With LDA, we obtain for Cu3AsSe4 in P-43m a mean atomic volume of 20.7 Å3/atom. Calculations on In2AlSb3 in P3m1 with HSE12 yield a mean atomic volume of 32.9 Å3/atom. With PBEsol, we obtain for FeIrRhGe in F-43m a mean atomic volume of 13.4 Å3/atom. Calculations on CTe2 in Pa-3 with rev-vdW-DF2 yield a mean atomic volume of 36.5 Å3/atom. Calculations on KAgSO4 in I-4 with r2SCAN yield a mean atomic volume of 18.8 Å3/atom. Calculations on B3 BeTe (-0.75% uniaxial strain along [110]) with PET-OMat-S (machine-learned potential) yield a mean atomic volume of 22.6 Å3/atom. Calculations on SrAu2O4 in I4_1/a with r2SCAN yield a mean atomic volume of 14.0 Å3/atom. Experiment gives it a volume of 13.88 Å³/atom (diffraction). Calculations on Co2Sn3Pb in Fmm2 (at 8 GPa) with r2SCAN+SOC yield a mean atomic volume of 17.5 Å3/atom. With MS-B86bl, we obtain for SrIrSi in P4/nmm a mean atomic volume of 25.0 Å3/atom. Calculations on Mg3Cu2Sn in P4/mmm with r2SCAN yield a mean atomic volume of 18.0 Å3/atom. Calculations on Nb2WVC4 in P3m1 with LDA yield a mean atomic volume of 10.4 Å3/atom. Calculations on LaHfIr2 in P4/mmm with HSE06 yield a mean atomic volume of 19.8 Å3/atom.